ScNi (Pm-3m): calculated and measured properties

Lattice constant a. Calculations give 3.15 Å with optB88-vdW, 3.169 Å with PBE, 3.123 Å with PBEsol, 3.124 Å with PBE+D3, 3.153 Å with HSE06, 3.193 Å with revPBE, 3.151 Å with PBE0, 3.127 Å with vdW-DF-cx, 3.12 Å with HSEsol, 3.147 Å with r²SCAN, 3.142 Å with rev-vdW-DF2, 3.176 Å with B3LYP, 3.082 Å with LDA and 3.138 Å with optB86b-vdW. Measurements give 3.171 Å (CsCl type).

Formation energy. Calculations give -0.55 eV/atom with rev-vdW-DF2, -0.466 eV/atom with r²SCAN, -0.387 eV/atom with LAK, -0.462 eV/atom with PBE0, -0.603 eV/atom with B3LYP, -0.497 eV/atom with revPBE, -0.529 eV/atom with vdW-DF-cx, -0.509 eV/atom with PBE, -0.528 eV/atom with LDA, -0.494 eV/atom with r²SCAN-L, -0.502 eV/atom with PBEsol, -0.496 eV/atom with HSE06, -0.532 eV/atom with BEEF-vdW, with its ensemble's spread and -0.47 eV/atom with RPA, on the r²SCAN structure. In the lab it is -89.4 kJ/mol, or -0.4633 eV/atom (formation enthalpy, powder, direct synthesis calorimetry) and -89.3 kJ/mol, or -0.463 eV per atom (formation enthalpy, give or take 0.024, by direct synthesis calorimetry).

Volume. Calculations give 16.28 Å³/atom with revPBE, 15.5 Å³/atom with rev-vdW-DF2, 15.91 Å³/atom with PBE, 14.63 Å³/atom with LDA, 15.84 Å³/atom with PET-OMat (a learned potential that was trained on PBE), at its own relaxed structure and not DFT's, 15.98 Å³/atom with BEEF-vdW, 15.58 Å³/atom with rSCAN, 16.68 Å³/atom with vdW-DF2, 15.72 Å³/atom with HSE06, 15.64 Å³/atom with PBE0, 16 Å³/atom with MACE-MPA-0 (a learned potential that was trained on PBE), at its own relaxed structure and not DFT's, 15.63 Å³/atom with optB88-vdW, 15.46 Å³/atom with r²SCAN0 and 15.57 Å³/atom with r²SCAN. Experiment gives 15.94 Å³/atom (diffraction).